## wurtzite cadmium selenide, +2% biaxial strain in the (10-10) plane
Stillinger-Weber (force field) results
volume: 28.4 A^3/atom
measured: unstrained CdSe (P63mc): volume 28.05 Å³/atom (diffraction)

## MoNi2Ga (space group P4/mmm)
BLYP results
remark: doubtful
average electron speed at the Fermi level: 3.213 10⁵ m/s

## Ti4AsSbBi2 (space group P2/m)
LDA results
volume: 20.3 A^3/atom

## CsRbK2I4 (space group P2/m), at 1 GPa
r²SCAN results
a-axis lattice constant: 8.753 angstrom
b-axis lattice constant: 5.040 angstrom
lattice constant c: 8.838 angstrom
ρ_calc: 3.626 g/cc
nearest-neighbor distance averaged over all atoms: 3.519 angstrom
minimum distance from Cs to its nearest neighbors: 3.716 angstrom